Calculated properties

According to PBEsol, TaN (P63mc, #186) has a lattice constant a of 3.124 Å, a lattice constant c of 6.061 Å, a density of 12.64 g/cm³ and a mean distance to the nearest neighbour of 1.968 Å. Experiment gives TaN (phase not stated) a density of 14.4 g/cm³.
At the PBE level, KCuH2O2 (Amm2, #38) (at 6 GPa) shows a density of states within about 0.2 eV of the Fermi level of 0.100 states/eV per atom.
At the PBEsol level, K3As (Fm-3m, #225) (+2% biaxial strain in the (110) plane) shows a volume of 33.4 Å³/atom. In experiments on unstrained K3As (P63/mmc), the volume is 36.99 Å³/atom (diffraction).
According to PBEsol, InGaP2 (Pmn21, #31) (+1% uniaxial strain along [100]) has a volume of 22.7 Å³/atom.
According to PBEsol, BiGaAsSb (R3m) has a density of states within about 0.2 eV of the Fermi level of 0.538 states/eV per atom.
At the LDA level, MnFePd3Ni3 (Pmmm, #47) (+2.4% uniaxial strain along [010]) shows a magnetic moment of 1.19 μB/atom.
According to PET-OMat-S (machine-learned potential), BiCoS3 (P4mm, #99) (+1% uniaxial strain along [001]) (remark: doubtful: it relaxed to a cell whose proportions differ from the given one's by over 8%) has a volume of 20.5 Å³/atom.
At the LDA level, Sn2CdO3 (Cmme, #67) shows a density of states within about 0.4 eV of the Fermi level of 0.184 states/eV per atom.
According to PBEsol, In2GaN3 (Cm, #8) (-1.5% biaxial strain in the (010) plane) (remark: doubtful: the gap is so narrow that the bands may be inverted) has a hole mass (harmonic mean over directions) of 0.123 m_e.
According to LDA, Co5Ni (P2/m, #10) (+1.5% biaxial strain in the (001) plane) has a magnetic moment of 1.43 μB/atom.
According to PBE, yuanjiangite (AuSn) has a formation energy of -0.19 eV/atom. Measurements on AuSn (P63/mmc) find a formation enthalpy of -30.5 kJ/mol (at 273 K, by metal solution calorimetry).
At the PET-OMat-S+D3(BJ) (machine-learned potential) level, Ag2CeAs2 (P-3m1, #164) (-1.5% biaxial strain in the (10-10) plane) shows an energy relative to the unstrained cell of 4.789 meV/atom and a mean in-plane stress, positive in tension of -2.450 GPa.